hexagonal Gd1 In1 Pd1 [P-62m] by r²SCAN → density of states N(E) averaged over approximately E_F ± 0.2 eV 0.579 states/eV per atom, spin polarisation near the Fermi level -4.19 %, highest spin magnetic moment among all atomic sites 7.192 μB
monoclinic Al1 Ga2 Li3 O6 [C2/m] by RPA@r²SCAN (remark: doubtful: it includes the strain energy of another functional's geometry) → formation enthalpy -2.5 eV atom⁻¹
rhombohedral C5 Ta3 Ti1 V1 [R3m] by r²SCAN → cell parameter a 3.108 Å, length of lattice vector c 37.72 Å
low quartz (SiO2) by r²SCAN → B_0 38 GPa; vs experimental value: bulk modulus = 36 GPa (quartz, 298 K)
orthorhombic Hf1 O4 Sn1 [Pmmm], Bi incorporated on the Hf sublattice (site 2 of 2), 1 in 4 by HSE (remark: doubtful: it includes the strain energy of another functional's geometry) → ΔE_sub 9.5 eV
monoclinic Au2 Ga1 Te3 [Cc], I incorporated on the Te sublattice (site 3 of 3), 1 in 18 by GGA-PBEsol → density of states N(E) averaged over approximately E_F ± 0.4 eV 0.353 states/eV per atom
monoclinic In1 N4 Sc1 Y2 [C2/m], neutral Y-site vacancy (site 1 of 2), 32-atom cell by r²SCAN+D3(BJ) → M_tot per cell 2.982 μB, highest spin magnetic moment among all atomic sites 0.394 μB
reidite (ZrSiO4) [I4_1/a], Ru incorporated on the Zr sublattice, 1 in 4 by GGA-PBEsol → M_tot per cell 2 μB, highest spin magnetic moment among all atomic sites 1.182 μB
(110)-oriented monoclinic Al2 Pd8 Sb1 surface [C2/m], 11.6 Å film by HSE → calculated energy band gap 0.0 eV
Pt3Se4 [I41/amd], Ni substituting for Pt (6-fold site), 1 in 12 by GGA-PBEsol → ΔE_sub 0.0 eV
Cr2Pt6B, (111) film, about 14 Å thick (on the ordered crystal's own axes) by HSE → calculated energy band gap 0.0 eV
orthorhombic Mn3 Rb2 Se4 [Ibam], neutral Mn antisite on the Rb site, 36-atom cell by r²SCAN0 (remark: not the ground state; doubtful: the moment doesn't fit the electron count, so bands are partly filled on this k-mesh) → calculated largest energy gap near the Fermi level 2.365 eV, calculated energy separation between the highest filled and lowest empty states 0.000 eV, M_tot per cell 64.5 μB, highest spin magnetic moment among all atomic sites 4.555 μB
zinc-blende BePo [F-43m], (110) surface, 8.2 Å film by HSE → surface energy 0.3 J/m2
(101)-oriented tetragonal Au1 Fe2 Zr3 surface [P4/mmm], 8.9 Å film by HSE → work function 3.6 eV
(010)-oriented orthorhombic Hg4 Mg1 S1 Te4 surface [Imm2], 9.1 Å film by r²SCAN → ⟨d_NN⟩ 2.678 Å, film thickness measured between the outermost atomic centers 7.979 Å, minimum distance between any two atoms 2.442 Å
YAuGa6 [P4/mmm], neutral Au vacancy, 32-atom cell by TM → density of states N(E) averaged over approximately E_F ± 0.4 eV 0.284 states/eV per atom
kagome metal KV3Sb5, Bi incorporated on the Sb sublattice (6-fold site), 1 in 15 by r²SCAN → ΔE_sub 0.7 eV
(001)-oriented tetragonal Ge1 Nb1 Sc1 surface [P4/nmm], 7.4 Å film by r²SCAN → work function 2.5 eV
(100)-oriented monoclinic Cs1 In1 P2 Zn1 surface [C2/m], 13.3 Å film by DFT-LDA → electron affinity (EA) 3.1 eV
monoclinic Cs1 Ga1 S3 [P2_1/c] by r²SCAN+rVV10 → calculated largest energy gap near the Fermi level 2.856 eV, calculated energy separation between the highest filled and lowest empty states 2.856 eV; vs experimental value: optical gap = 2.78 eV (at an unstated temperature, by diffuse reflectance spectroscopy, on a powder)
trigonal B2 Bi1 F1 O4 [P3_2], In incorporated on the B sublattice (next to 1 F and 3 O), 1 in 6 by PBE0 → calculated largest energy gap near the Fermi level 5.364 eV, calculated energy separation between the highest filled and lowest empty states 5.364 eV; vs experimental value: undoped B2 Bi1 F1 O4 (P32): band gap = 4.43 eV (powder, 295 K, UV-Vis diffuse reflectance)
trigonal C4 Hf3 N2 Zr3 [P-3m1], B incorporated on the N sublattice, 1 in 6 by vdW-DF3-opt2 → density of states N(E) averaged over approximately E_F ± 0.4 eV 0.183 states/eV per atom
orthorhombic Fe2 Nb1 P2 Zr1 [Pmn2_1] by MACE-MPA-0 (machine-learned potential) → B_0 244 GPa
In2Ga2S3Se [Cm], sheet, 1 layer by HSE06+D3 → ⟨d_NN⟩ 2.388 Å, thickness d from the bottommost to the topmost atom 5.005 Å, cell parameter a 3.762 Å, b-axis length 6.533 Å